compound	space group	system	theory	remark	result	measured
monoclinic GaAl5PAs5	#6	-	PBE	-	length of lattice vector a 6.975 Å; unit-cell edge length b 4.029 Å; unit-cell parameter c 9.863 Å; D_calc 3.655 g/cc; average nearest-neighbour interatomic distance 2.450 Å; lattice angle β of the conventional cell 90.02 degrees	-
tetragonal Zr2N	#136	zirconium-site niobium, 12.5% Nb doping	PBEsol	-	length of lattice vector a 5.334 Å; unit-cell parameter c 3.250 Å; mean dopant-site bond length (CN = 3) 2.178 Å; relative change in volume per atom -2.167 %	-
trigonal InGaAsSb	#156	gallium-site silicon, site fraction 1/9	PBEsol	-	length of lattice vector a 4.310 Å; unit-cell parameter c 7.107 Å; mean dopant-site bond length (CN = 4) 2.531 Å; relative change in volume per atom 0.177 %	-
cubic Fe	#225	-	PBEsol	doubtful	length of lattice vector a 3.404 Å; D_calc 9.405 g/cc; average nearest-neighbour interatomic distance 2.407 Å; mean bond length at the Fe site for 12-fold coordination 2.407 Å	a = 3.59 Å (γ, fcc); Fe (Im-3m): density = 7870 kg/m³ (at STP)
cubic perovskite CaZrO3	-	-	PBE	-	length of lattice vector a 4.138 Å; D_calc 4.202 g/cc; average nearest-neighbour interatomic distance 2.240 Å; mean bond length at the Ca site for 12-fold coordination 2.926 Å	a = 4.02 Å (diffraction); CaZrO3 (perovskite type, Pnma): density = 4.621 g/cm³ (X-ray cell volume)
Ge2SbAlSe5	P3m1	-	rev-vdW-DF2	-	length of lattice vector a 3.910 Å; unit-cell parameter c 15.91 Å; D_calc 5.431 g/cc; average nearest-neighbour interatomic distance 2.711 Å; mean interlayer d-spacing 15.91 Å	-
monoclinic YSc4N5	#12	-	PBE	-	length of lattice vector a 10.79 Å; unit-cell edge length b 3.253 Å; unit-cell parameter c 7.981 Å; D_calc 4.613 g/cc; average nearest-neighbour interatomic distance 2.240 Å; lattice angle β of the conventional cell 119.5 degrees	-
KLiHfN2	Pmm2	-	PBE	-	length of lattice vector a 3.761 Å; unit-cell edge length b 3.761 Å; unit-cell parameter c 6.194 Å	-
CuAl2O4	I41/amd	-	PBEsol	-	length of lattice vector a 5.717 Å; unit-cell parameter c 8.088 Å	-
phenacite-type Ge3N4	-	germanium-site bismuth, site fraction 1/12	PBEsol	-	length of lattice vector a 8.171 Å; unit-cell parameter c 3.136 Å; mean dopant-site bond length (CN = 4) 2.147 Å; relative change in volume per atom 3.724 %	-
epsilon-FeSi	-	-	PBEsol	-	length of lattice vector a 4.423 Å	a = 4.485 Å (cubic FeSi-type)
FeB-type HfSi	-	-	PBEsol	-	length of lattice vector a 6.825 Å; unit-cell edge length b 3.759 Å; unit-cell parameter c 5.201 Å; D_calc 10.28 g/cc; average nearest-neighbour interatomic distance 2.567 Å; shortest interatomic contact 2.449 Å	a = 6.889, b = 3.772, c = 5.223 Å (diffraction, on the paper's own axes), density = 10.27 g/cm³ (FeB type)